SCAN gives LuAlB4 in Cmmm (remark: doubtful) a density of states within about 0.4 eV of the Fermi energy of 0.112 states/eV per atom.

PBE+D3 gives CdI2-type SnSe2 a formation energy from the elements of -0.34 eV/atom. In the lab, it shows a formation enthalpy of -124.7 kJ/mol (298 K).

LDA+U gives AsVO4 in Cmcm a net spin moment of 0.33 μB per atom.

DFT-LDA predicts that a two-dimensional crystal of HfZrTiSe6 in R3 (2L) (remark: doubtful) has a density of states within about 0.2 eV of the Fermi energy of 0.148 states/eV per atom.

MACE-MPA-0 (machine-learned potential) gives B substituting for C in Zr2CS MAX phase in P63/mmc (1 in 8) an energy of substitution of 0.34 eV.

LAK predicts that Au replacing Pt (Au(Pt)) in Cs2PtC2 in P-3m1 (1/6 substitution) (remark: doubtful) has a total spin magnetic moment of the cell of 0.993 μ_B.

DFT-LDA predicts that a (001) slab of CaGe (ca. 8 Å thick, outermost calcium exchanged for scandium) (remark: doubtful) has a density of states within about 0.2 eV of the Fermi energy of 0.430 states/eV per atom.

DFT (PBEsol) gives a neutral missing Se atom (v(Se)) in Pb3S2Se in Immm (30-site supercell, all Δμ = 0 relative to the elemental phases) (remark: doubtful) a formation enthalpy of 1.78 eV.

PW91 predicts that Ta2O5 in Pmmn has a theoretical electronic band gap of 2.16 eV. Experiment gives Ta2O5 (Amm2) a band gap of 4.0 eV (powder, diffuse reflectance).

DFT (PBE) gives YSc2AlN4 in P2/m a theoretical maximum gap around the Fermi energy of 0.241 eV and a theoretical HOMO-LUMO energy gap ΔEHL of 0.241 eV.

GFN1-xTB (tight binding) gives Al3GaSbAs3 in R3m a polycrystalline shear modulus in the Voigt-Reuss-Hill approximation of 24.76 GPa, an E_VRH of 64.65 GPa, a highest zone-center phonon frequency of the computed cell of 344.4 cm^-1, an Al4SbAs3–Ga4SbAs3 mixing energy (P-43m endmembers as reference) of -22.07 meV atom⁻¹, a νH of 0.306 and a Vickers hardness (empirical model) of 3.738 GPa.

LAK predicts that P replacing O (P(O)) (site 2 of 4) in Y2TaNbO8 in C2 (6.25% P substitution) (remark: doubtful) has a theoretical maximum gap around the Fermi energy of 1.331 eV.